DFT results

| formula | space group | system | method | remark | result | experiment |
|---|---|---|---|---|---|---|
| W2Mo3C | P4132 | no spin | r2SCAN meta-GGA | - | ΔEf 0.19 eV/atom | - |
| Mg3N2 | Ia-3 | - | G0W0@r2SCAN | - | calculated min. direct gap (G0W0, incl. SOC) 3.29 eV; calculated minimum direct gap minus fundamental gap from G0W0 with spin-orbit coupling 0.00 eV | - |
| AlSiCN | Pmn2₁ | - | r2SCAN meta-GGA | - | ΔEf -0.91 eV/atom | - |
| HoIn₁₅Sb₁₆ | Cm | - | r2SCAN+rVV10 | 4f levels left out | calculated Eg 0.35 eV | - |
| Ti₄TaC₅ | I4/m | - | r2SCAN, harmonic | - | r2SCAN-calculated lowest optical vibrational frequency at Γ (minus sign for imaginary modes) 209 cm⁻¹; max. phonon frequency at q = 0 (r2SCAN, without NAC) 706 cm⁻¹; softest cell-doubling zone-boundary phonon in r2SCAN (imaginary frequencies given as negative) 122 cm⁻¹; r2SCAN most negative phonon frequency (0 if no imaginary modes) 0 cm⁻¹; highest phonon frequency calculated with r2SCAN 786 cm⁻¹; first moment of the normalized r2SCAN phonon density of states 435 cm⁻¹ | - |
| β-MoSi₂ | P6₂22 | - | r2SCAN meta-GGA | - | density 6.33 g/cc; energy above the lowest-energy combination of other phases 30 meV/atom; E_coh 5.43 eV/atom | density = 6.29 g/cm³ (C40, hexagonal, X-ray) |
| Cu₂CdSiTe₂Se₂ | C2 | - | HSE06 hybrid DFT | - | calculated band gap in the presence of spin-orbit coupling 1.24 eV | - |
| columbite-type CaNb₂O₆ | - | - | r2SCAN meta-GGA | - | atomic volume 12.6 Å³ per atom | volume = 12.41 Å³/atom (diffraction) |
| Ag₂B₂TeS₃ | C2 | - | r2SCAN meta-GGA | - | magnetization M 0.00 μB per atom | - |
| Cd₄TeSe₃ | P-43m | interstitial hydrogen atom | r2SCAN+rVV10 | may include the filling of a band | Eb of one added H atom -1.76 eV | - |
| UIrGe | Pnma | - | r2SCAN+rVV10 | - | atomic volume 18.8 Å³ per atom | - |
| CuAu-ordered GaAlAs₂ | P-4m2 | neutral aluminum vacancy | r2SCAN+rVV10 | - | change in total cell magnetization due to one vacancy 2.6 μ_B | - |
| YInS3 | P21/m | - | the study of doping limits (r2SCAN, against HSE06's band edges) | - | E_CBM − E_pin for n-type doping 0.12 eV; p-type Fermi level limit above Ev 1.12 eV | - |
| PrY₃₁Ag₃₂ | Im-3m | - | r2SCAN meta-GGA | - | ΔEf -0.32 eV/atom | - |
| LaGaTe₂ | Cmcm | - | r2SCAN+rVV10 | - | shear modulus G 23 GPa; elastic modulus (E) 60 GPa | - |
| Sc₄Sb₃Te | P6₃/mmc | - | r2SCAN+rVV10 | - | shear modulus G 43 GPa; elastic modulus (E) 107 GPa | - |